DFT results

* cesium yttrium zinc selenide (CsYZnSe₃) in Cmcm, on the r2SCAN+rVV10 structure: an optimally tuned hybrid with spin-orbit coupling calculated minimum vertical gap between the valence and conduction bands 3.80 eV; vs expt.: band gap 2.29 eV ((001) face, optical)